At the HSE06 hybrid DFT level, ZnMgO2 (Pmmn) shows a theoretical smallest direct gap of 4.748 eV. In the lab, ZnMgO2 (alloy, P63mc) shows a band gap of 4.5 eV (film). According to r2SCAN meta-GGA, V6PbBa2O18 (C222) (remark: doubtful: the cell and its end members may not have kept one structure) has an energy of mixing from BaV2O6 and PbV2O6 in the C222 structure of 5.034 meV/atom.